Simulation summary

Q: What does TPSS give for Nb<sub>2</sub>WMoS<sub>8</sub> [No. 156] (remark: doubtful)?
A: The near-Fermi-level density of states (DOS, window half-width ≈ 0.4 eV) is 0.344 states/eV per atom.

Q: What does MACE-MPA-0 (machine-learned potential) give for Ru substituting for Nb in rhombohedral KNbO3 [R3m] (1 in 7)?
A: The substitution energy E<sub>sub</sub> is 6.63 eV.

Q: What does LDA give for P<sub>Se</sub> (site 3 of 4) in W<sub>3</sub>MoSe<sub>4</sub>Te<sub>4</sub> [No. 156] (1 in 12) (remark: doubtful: it includes the strain energy of another functional's geometry)?
A: The substitution energy E<sub>sub</sub> is 0.84 eV.

Task: estimate the LDA result for the (111) surface of Co (cobalt) [No. 225] (14.0 Å film).
Answer: electron work function 5.23 eV
Measurements on Co (fcc, Fm-3m) find a work function of 5 eV.

Q: What does r²SCAN give for the (110) surface of TaC [F-43m] (3.4 Å film)?
A: The near-Fermi-level density of states (DOS, window half-width ≈ 0.2 eV) is 1.019 states/eV per atom.

Q: What does r²SCAN give for GeSi<sub>2</sub>O<sub>6</sub> [No. 5]?
A: The lattice parameter a is 8.649 Å, the unit-cell edge length b is 4.903 Å, the c lattice constant is 5.496 Å, the volumetric mass density is 3.203 g/cm^3, the mean NN distance is 1.631 Å and the average distance d<sub>avg</sub> from Ge to the 4 nearest atoms is 1.737 Å.

Task: estimate the GGA-PBEsol result for Hf<sub>2</sub>ZrTiO<sub>8</sub> [No. 82].
Answer: volumetric mass density 8.039 g/cm^3, mean NN distance 1.972 Å, lattice parameter a 4.999 Å, c lattice constant 10.32 Å and average distance d<sub>avg</sub> from Ti to the 4 nearest atoms 1.854 Å

Q: What does LDA give for Sn3SiGe2C2 [P3m1] (remark: doubtful: it includes the strain energy of another functional's geometry)?
A: The enthalpy of formation is 0.52 eV per atom.

Task: estimate the optB88-vdW result for Fe substituting for Ge in SnGeSi2O8 [C2] (1 in 4).
Answer: net magnetic moment of the simulation cell (spin only) 4 Bohr magnetons and maximum site-projected spin moment 3.046 Bohr magnetons

Task: estimate the LDA result for a freestanding sheet of beta-gallium(II) sulfide [No. 194] (2 layers).
Answer: calculated band-gap energy 1.95 eV
In experiments on GaS (beta-GaS, hexagonal layered, P63/mmc), the band gap is 2.44 eV (few layers, 10.3 nm, spectroscopic imaging ellipsometry).

Task: estimate the SevenNet-l3i5 (machine-learned potential) result for InGaSe<sub>2</sub> [No. 10].
Answer: bulk modulus B 43 GPa

Task: estimate the LDA result for the (001) surface of rock-salt ScN [Fm-3m] (6.8 Å film).
Answer: electron affinity 3.87 eV